* CLiMnNa2O7P (P1, No. 1): r²SCAN+U formation energy per atom -2.26 eV atom⁻¹
* Cs2Hf3Se6 (C2/m, No. 12): r²SCAN+rVV10 formation energy per atom -1.56 eV atom⁻¹
* CaGa2GeN4 (I-42m, No. 121): HSE formation energy per atom -0.49 eV atom⁻¹
* Bi4CaTi3 (Fmmm, No. 69): r²SCAN+rVV10 formation energy per atom -0.49 eV atom⁻¹
* NdPr2Si2 (P4/mbm, No. 127): rev-vdW-DF2 formation energy per atom -0.65 eV atom⁻¹
* La2PtZn (Pmmn, No. 59), no spin: r²SCAN formation energy per atom -0.77 eV atom⁻¹
* Mn2Zr (P63/mmc, No. 194): r²SCAN formation energy per atom -0.17 eV atom⁻¹; vs experiment: formation enthalpy -74.1 kJ/mol, or -0.256 eV/atom (powder, high-temperature direct synthesis calorimetry)
* Al2C3V5 (R-3m, No. 166): r²SCAN formation energy per atom -0.60 eV atom⁻¹
* CsO6Te2 (R-3m, No. 166): r²SCAN formation energy per atom -1.29 eV atom⁻¹
* beta-LiAl (Fd-3m): r²SCAN formation energy per atom -0.19 eV atom⁻¹; vs experiment: formation enthalpy -48.6 kJ/mol (experimental value quoted from Barin's thermochemical tables)
* CaMgO2 (R-3m, No. 166): r²SCAN formation energy per atom -3.00 eV atom⁻¹
* BiSc2Se (P-6m2, No. 187): r²SCAN formation energy per atom -1.28 eV atom⁻¹